At the band alignment in G0W0 (on r²SCAN's bands) level, the (0 0 1) SnMoO4F2 surface (No. 2) shows an E_vac − E_VBM at the G0W0 level of 10.86 eV and an electron affinity χ of the lowest-energy surface from G_0W_0 of 5.54 eV.

According to band alignment in G0W0 (on r²SCAN's bands), the (0 0 1) GaV(P2O7)2 surface (No. 4) has an E_vac − E_VBM at the G0W0 level of 10.66 eV and an electron affinity χ of the lowest-energy surface from G_0W_0 of 7.37 eV.

At the band alignment in G0W0 (on r²SCAN's bands) level, the (1 0 0) GaSnF7 surface (No. 4) shows an E_vac − E_VBM at the G0W0 level of 14.26 eV and an electron affinity χ at the G_0W_0 level of 6.71 eV.

At the band alignment in G0W0 (on r²SCAN's bands) level, the (1 0 0) facet of aluminium antimonate (AlSbO4) (No. 109) shows an E_vac − E_VBM at the G0W0 level of 9.84 eV and an electron affinity χ of the lowest-energy surface from G_0W_0 of 5.42 eV.

According to band alignment in G0W0 (on r²SCAN's bands), the (0001) facet of LiTlBaMg(PO4)2(SO4) (No. 147) has an E_vac − E_VBM at the G0W0 level of 9.12 eV and an electron affinity χ of the lowest-energy surface from G_0W_0 of 4.31 eV.

At the band alignment in G0W0 (on r²SCAN's bands) level, the (1 0 -1) Al2Te2Se surface (No. 9) (against: water) shows an E_vac − E_VBM at the G0W0 level of 7.04 eV, an electron affinity χ at the G_0W_0 level of 3.60 eV, a CBM energy above the H⁺/H₂ redox level at pH 7 (G₀W₀) of 0.43 eV, a hole driving force for water oxidation (G0W0, pH 7) of 1.79 eV and a min(HER margin, OER margin) at pH = 7 (G0W0, lowest-energy facet) of 0.43 eV.

According to band alignment in G0W0 (on r²SCAN's bands), the (001) surface of BiMoO4Cl (C2/m) has an E_vac − E_VBM at the G0W0 level of 8.94 eV and an electron affinity χ of the lowest-energy surface from G_0W_0 of 6.25 eV.

At the band alignment in G0W0 (on r²SCAN's bands) level, the (10-14) Ge2TeSe surface (No. 166) (remark: the crystal distorts in a learned potential) shows an E_vac − E_VBM at the G0W0 level of 4.56 eV and an electron affinity χ of the lowest-energy surface from G_0W_0 of 4.08 eV.

At the band alignment in G0W0 (on r²SCAN's bands) level, the (001) surface of Bi2MoO5Cl2 (C2/m) shows an E_vac − E_VBM at the G0W0 level of 9.44 eV and an electron affinity χ at the G_0W_0 level of 5.54 eV.

At the band alignment in G0W0 (on r²SCAN's bands) level, the (0 1 0) TlHo2(AsO4)3 surface (No. 15) (remark: 4f levels left out) shows an E_vac − E_VBM at the G0W0 level of 9.35 eV and an electron affinity χ of the lowest-energy surface from G_0W_0 of 5.35 eV.

When TiO2 (P42/mnm) is measured, the ionisation energy is 8.2 eV ((110) face). When TiO2 (phase not stated) is measured, the electron affinity is 4.8 eV (single crystal, (110) face, derived from measured work function minus bulk Fermi level depth, UPS and conductivity). At the G₀W₀@r²SCAN, with the vacuum from r²SCAN level, the (110) surface of TiO2 (C2/m) shows an E_vac − E_VBM at the G0W0 level of 8.38 eV and an electron affinity χ at the G_0W_0 level of 4.17 eV.

At the band alignment in G0W0 (on r²SCAN's bands) level, the (0 1 0) BaSr2As2S6 surface (No. 9) (against: CdTe) shows an E_vac − E_VBM at the G0W0 level of 5.72 eV, an electron affinity χ at the G_0W_0 level of 2.28 eV, a conduction-band discontinuity ΔEC with respect to CdTe (one-shot GW, lowest-energy surface) of 2.20 eV, a G0W0 valence band offset (hole barrier) from CdTe at the most stable surface of -0.56 eV and a lower of the electron and hole barriers from CdTe (G0W0) of -0.56 eV.